Calculated properties

defect chalcopyrite CdGa2Se4 in I-4 was studied in HSEsol, where its calculated Eg equals 2.37 eV. In the lab, it shows a band gap of 2.43 eV.
Within DD-r²SCANH with spin-orbit coupling, TaThN3 in Pnma, No. 62 is found to have a calculated Eg of 1.35 eV.
NbIn31Te16Se32 in Cm, No. 8 was studied in HSE06, where its calculated Eg equals 1.32 eV.
InHg2Sb5 in Cm, No. 8 was studied in r²SCAN+rVV10, where its calculated Eg equals 0.00 eV.